First-principles data

When the (100) surface of CrUO5(SO4) (space group P-1, #2) is calculated with r2SCAN+rVV10, the ionisation potential from a semi-local functional is 8.96 eV and the semilocal electron affinity χ = E_vac − EC is 6.58 eV. When V2Si2O9 (space group C2/c, #15) is calculated with DD-r2SCANH, the calculated band-gap energy is 4.7 eV. When configuration 851793 of monolayer InSe with 3 oxygen and 1 selenium atoms introduced is calculated with r2SCAN, the energy change from the start is -0.40 eV. When RhZnGa (space group Pnma, #62) is calculated with r2SCAN, the density is 9.49 g cm⁻³, the energy above the convex hull of competing phases is 26 meV/atom, the cohesive energy (E_coh) is 3.76 eV per atom and the Fermi-level density of states is 0.30 per eV per atom. We ran B3LYP-D3(BJ) saddle energies with OrbMol vibrations in transition-state theory on GeCl3(NMe2), 450 °C and found that its base-10 logarithm of the selectivity for oxide is 0.17. When Si: the Si(001) surface with 1 B and 3 Ge added, and 1 Si removed, structure 0b4522 is calculated with PBEsol, the energy change from the start is -1.98 eV. When NbMo4B2As (space group I4/mcm) is calculated with r2SCAN+rVV10, the density is 9.14 g cm⁻³, the cohesive energy (E_coh) is 6.20 eV per atom and the Fermi-level density of states is 0.533 per eV per atom. When the (100) surface of double perovskite Nd2MgTiO6 is calculated with r2SCAN, the surface formation energy is 1.5 J m⁻². We ran PBEsol on a layer of Ga4AsSb3 on +0.6%-strained GaIn3As4, starting with the anion plane and found that its magnitude of ε_barrier is 0.286 %. When TaO2F (space group P4/mmm, #123) is calculated with r2SCAN+rVV10, the density is 6.41 g cm⁻³, the energy above the convex hull of competing phases is 131 meV/atom and the cohesive energy (E_coh) is 6.86 eV per atom. When CdTe, doped with 10^16.5 cm⁻³ P, grown at 700 °C with anion share 0.6 is calculated with HSE (33% exact exchange) defect energies in mass action (remark: an upper limit), the decimal logarithm of the compensation charge density in cm⁻³ is 12. When Na4BaO3 (space group P-6m2) is calculated with PBEsol, the net magnetization is 0.0 μB/atom. We ran HSE06 on Ca(N3)2 (space group Fddd, #70) and found that its net magnetization is 0.0 μB/atom. We ran HSE (33% exact exchange) defect energies in mass action on SnSe grown at 600 °C with anion share 0.9, incorporating 40% SnS and 10^20.3 sodium atoms per cm³ (remark: in holes, at the solubility limit) and found that its log₁₀(doping limit/cm⁻³) is 19.96. When LiGaGe (space group P63mc, #186) is calculated with PBE, the density is 4.67 g cm⁻³, the energy above the convex hull of competing phases is 9 meV/atom, the cohesive energy (E_coh) is 2.93 eV per atom and the Fermi-level density of states is 0.08 per eV per atom. Experiment gives it a density of 4.84 g/cm³ (hexagonal, from lattice constants). When CaCu2O4 (space group I41/amd, #141) (face: (0 0 1)) is calculated with PET-OMat, on slabs that it relaxed and DFT didn't, the average surface energy of the equilibrium crystal shape from slabs relaxed only with a machine-learning potential is 0.75 J m⁻², the surface area contribution of the main facet family to the equilibrium morphology (slabs optimised with an ML potential alone) is 32 %, the Wulff shape flatness (slabs relaxed with an MLIP only) is 1.45, the Wulff shape elongation (slabs relaxed with an MLIP only) is 1, the ECS sphericity from surface slabs optimised with an ML potential alone is 0.93 and the percentage of {001} faces in the equilibrium morphology by area, from slabs optimized solely with a machine-learning force field is 1 %. We ran an estimate of Ce³⁺'s light (PBEsol ΔSCF and a learned potential's force constants, scaled to measurement) on TlCaI3 (space group Pnma, #62) and found that its estimated Ce³⁺ 5d–4f photoluminescence (PL) energy is 3.06 eV. When Ag2Cr2O7 (space group P-1) is calculated with r2SCAN+U, the net magnetization is 0.0 μB/atom. When YNiSn (space group Pnma, #62) is calculated with PBE, the net magnetization is 0.0 μB/atom. We ran PBE on the (100) surface of NiPtBe2 (space group Fm-3m) (no spin) and found that its surface formation energy is 2.1 J m⁻². We ran r2SCAN on PuMg2Ni2 (space group Pmmn, #59) and found that its calculated band-gap energy is 0.0 eV. When LiCu2I3 (space group Imm2, #44) (gap: HSE06, wavelength: 589, thickness: 500) is calculated with PBE with spin-orbit coupling, by independent particles and with the shift to HSE06's gap, where absorption reaches 1 per μm, the E(α = 1 μm⁻¹) with SOC is 3.23 eV. We ran r2SCAN on EuCo2GeSi (space group I4mm, #107) (remark: the magnetic order is undecided) and found that its net magnetization is 0.0 μB/atom. When the (211) surface of ThPtAlGe2 (space group I4mm) is calculated with r2SCAN+rVV10, the surface formation energy is 1.3 J m⁻². We ran r2SCAN on Cu3RhCl6 (space group R-3) and found that its enthalpy of formation is -0.7 eV per atom. When Ba4Bi3 (space group I-43d, #220) is calculated with PBE, the average volume per atom is 44 A^3/atom. When it is measured, the volume is 41.94 Å³/atom (diffraction). We ran r2SCAN on Pb2Zn(BO3)2 (space group R-3, #148) and found that its maximum eigenvalue of the hole effective-mass tensor is 2.98 m0, its splitting between the top two valence bands at the VBM is 0.62 eV, its minimum energy separation to the next conduction band for states near the CBM is 1.16 eV, its minimum splitting between the top two valence bands near the VBM is 0.30 eV, its energy separation between the CBM and the opposite-spin conduction band edge is 0.00 eV and its splitting between the spin-up and spin-down valence band maxima is 0.00 eV. We ran PBE-D3 on HF with trifluoroacetic acid, 120 °C, 10000 Pa (remark: the pressure is the additive's, beside 1,000 Pa of HF) and found that its ETS with helper on nitride is -0.64 eV, its additive-assisted fraction of nitride ER is 1, its transition-state energy ETS for the additive-assisted reaction on oxide is 0.03 eV and its log10 of the nitride selectivity is 8.20. We ran r2SCAN on ThRu2Ge2 (space group I4/mmm) and found that its density is 10.56 g cm⁻³, its cohesive energy (E_coh) is 6.00 eV per atom and its Fermi-level density of states is 0.45 per eV per atom. When the (110) surface of TmYBC2 (space group I4mm) is calculated with RPBE, the RPBE ΔE_ads(*H) is -0.61 eV. When the (100) surface of MgO2 (space group Pa-3, #205) is calculated with r2SCAN, the ionization potential (IP) is 5.9 eV. When Tl2AlSe2Br (space group I-4m2, #119) is calculated with HSE06+D3, the calculated Eg^dir is 2.25 eV, the density is 7.03 g cm⁻³ and the energy above the convex hull of competing phases is 45 meV/atom.